{"formula": "ordered Mg0.5Zn0.5O", "sg": "No. 166", "case": "neutral Mg-on-Zn antisite defect (MgZn), pure-element reservoirs, 28-atom supercell", "xc": "SevenNet-0 (machine-learned potential)", "defect formation enthalpy ΔH_f [eV]": -2.84}
{"formula": "ordered Zr0.5Ti0.5PtSi2", "sg": "No. 6", "case": "Au-for-Pt substitution (AuPt) (site 1 of 2), 25% Au doping", "xc": "rSCAN", "N(E) within ~0.4 eV of E_F [states/eV per atom]": 0.367}
{"formula": "TaW", "sg": "P2/m", "case": "(010) surface, 20.4 Å film", "xc": "PET-OMat-S (machine-learned potential)", "surface formation energy [J/m2]": 2.69}
{"formula": "In2Al2AsP2Sb", "sg": "Pm", "xc": "PBEsol", "electron effective mass m* [mₑ]": 0.08}
{"formula": "LiFeVO4", "sg": "No. 63", "xc": "MACE-MPA-0 (machine-learned potential)", "frequency of the highest optical mode at Γ in the computed cell [cm^-1]": 816.1}
{"formula": "ordered Al0.2In0.4Ga0.4Sb", "sg": "No. 1", "xc": "SevenNet-l3i5 (machine-learned potential)", "formation enthalpy [eV atom⁻¹]": -0.14}
{"formula": "orthorhombic SiS2", "case": "neutral S monovacancy (VS), 36-atom supercell", "xc": "r2SCAN+D3(BJ)", "average displacement of first-nearest-neighbor atoms away from the defect site [Å]": -0.025, "largest displacement magnitude among host-lattice atoms [Å]": 0.338}
{"formula": "Sn3H", "case": "2D form", "xc": "RPBE", "work function φ [eV]": 4.61}
{"formula": "alpha-CdIn2Se4", "case": "neutral Cd monovacancy (VCd), 28-atom supercell", "xc": "PBE", "average displacement of first-nearest-neighbor atoms away from the defect site [Å]": -0.519, "largest displacement magnitude among host-lattice atoms [Å]": 0.738}
{"formula": "LiCd", "sg": "No. 166", "xc": "PBEsol", "atomic volume [Å³ per atom]": 18.7}
{"formula": "La2O2Te", "sg": "No. 139", "xc": "PBE", "atomic volume [Å³ per atom]": 22.7, "expt.": "volume 22.26 Å³/atom (diffraction)"}
{"formula": "(001)-oriented alpha-TeO2 surface", "case": "film thickness 5.6 Å", "xc": "PBEsol", "electron affinity χ [eV]": 4.87}
{"formula": "TlSbPBr", "sg": "No. 160", "xc": "PET-OMat-S (machine-learned potential)", "single-crystal elastic constant C44 [GPa]": 14.54}
{"formula": "cubic CeO2", "case": "neutral Ce monovacancy (VCe), 24-atom supercell", "xc": "SCAN", "net magnetic moment of the simulation cell (spin only) [Bohr magnetons]": 4, "highest spin moment of any atom [Bohr magnetons]": 0.409}
{"formula": "(110)-oriented zinc-blende Si0.5Ge0.5 surface", "case": "H-passivated thin film, t = 7.9 Å", "xc": "PBE", "electron affinity χ [eV]": 3.33}
{"formula": "(11-20)-oriented Cd2HgSeTe2 surface", "sg": "No. 156", "case": "film thickness 9.0 Å", "xc": "HSEsol", "calculated smallest valence-to-conduction band gap at the same k-point [eV]": 1.749}